Calculated properties

## TaNbCN in P3m1, substitutional oxygen impurity at the nitrogen site (ON), O doping level: 25%
PBEsol results
D(E) averaged from about 0.4 eV below to about 0.4 eV above E_F: 0.436 states/eV per atom

## ZrTa₄C₅ in Immm, (010) surface, 4.5-Å-thick slab
PBE results
E_surf: 1.69 J m-2

## monoclinic GaTe in C2/m, sheet, 2 layers
PBE+D3(BJ) results
theoretical band gap E_g: 1.24 eV
experimental value: GaTe (C2/m): band gap = 1.67 eV (nanostructure, 4 layers, room-temperature photoluminescence peak)

## CsKTl2O2 in P-1
r2SCAN results
theoretical density: 6.379 g/cc
mean NN distance: 2.493 Å
lattice parameter along the a axis: 7.194 Å
b: 7.407 Å
lattice parameter c: 7.420 Å
mean separation ⟨d⟩ between potassium and its 3 closest neighbors: 2.709 Å

## Sb₂SeTe₂ in R3m
PBE+D3(BJ) results
cell volume per atom: 29.5 Å^3/atom
experimental value: Sb2SeTe2 (R-3m): volume = 30.32 Å³/atom (302 K, diffraction)

## half-Heusler ScAuSn in F-43m, substitutional arsenic impurity at the tin site (AsSn), 1-in-8 replacement
PBEsol results
energy of substitution: 0.74 eV

## ordered W₀.₅Mo₀.₅STe in P-6m2
rev-vdW-DF2 results
lattice parameter along the a axis: 3.335 Å
lattice parameter c: 13.31 Å

## arsenopyrite-type RuSbS
PBEsol results
formation energy: -0.53 eV/atom